DFT results

Within DFT (r2SCAN), a neutral Ta vacancy (site 1 of 7) in Ta7NbN4 (space group P3m1) (48-atom cell) is found to have a mean outward shift of the defect site's first shell of neighbours of 0.030 Å and a largest shift of a host atom of 0.069 Å.
Within PET-OMAD-S (machine-learned potential), AgAlS2 (space group Fdd2, No. 43) is found to have a volume of 20.7 Å³ per atom. Experimentally, AgAlS2 (P3m1) has a volume of 18.14 Å³/atom (diffraction).
A neutral Se-on-Pt antisite (next to 6 Se) in SnPt2SSe5 (space group P3m1) (36-atom cell, from the pure elements) was studied in rev-vdW-DF2 (remark: doubtful: it includes the strain energy of another functional's geometry), where its formation energy equals 1.43 eV.
Fe6AlGe (space group P-6m2, No. 187) was studied in DFT (r2SCAN), where its density of states within about 0.4 eV of the Fermi level equals 0.577 states/eV per atom, its spin polarisation near the Fermi level equals -37.18 % and its largest spin moment on one atom equals 2.661 μB.
A (110) slab of ceria (CeO2) (space group Fm-3m, No. 225) (9.5 Å thin film) was studied in r²SCAN+D4, where its surface energy equals 1.38 J/m². In the lab, CeO2 (Fm-3m) shows a mean surface energy of 0.86 J/m² (surface enthalpy, hydrated surface, averaged over facets, calorimetry on nanoparticles).
FeCo6Pd (space group P3m1, No. 156) was studied in EAM (force field), where its shear modulus (Hill average) equals 54.72 GPa, its Young's modulus (Hill average) equals 148.6 GPa, its elastic constant C11 equals 243.3 GPa, its elastic constant C12 equals 156.7 GPa, its elastic constant C13 equals 116.6 GPa and its elastic constant C33 equals 304.1 GPa.
In_Co in CsCl-type CoSi (12.5% In doping) was studied in r²SCAN-L (remark: doubtful), where its net spin moment of the cell equals 2.56 μB.
Within r²SCAN+rVV10, the (110) surface of ZrNi5Al4 (space group P4/mmm) (6.1 Å film) is found to have a density of states within about 0.2 eV of the Fermi level of 0.533 states/eV per atom.
Within DFT (r2SCAN), MnAgZn (space group P4/nmm, No. 129) is found to have a density of states within about 0.2 eV of the Fermi level of 0.518 states/eV per atom.
Within DFT (LDA), a (110) slab of CsCl-type TiRu (10.8 Å thin film) is found to have a work function of 4.39 eV.
Within DFT (r2SCAN), a neutral As vacancy (site 2 of 6) in In2GaAl3As6 (space group P3m1) (36-atom cell, from the pure elements) (remark: doubtful) is found to have a formation energy of 2.59 eV.
Within DFT (r2SCAN), Mn2FeCo5B4 (space group Cm, No. 8) is found to have a density of states within about 0.4 eV of the Fermi level of 0.495 states/eV per atom, a spin polarisation near the Fermi level of -33.20 % and a largest spin moment on one atom of 3.026 μB.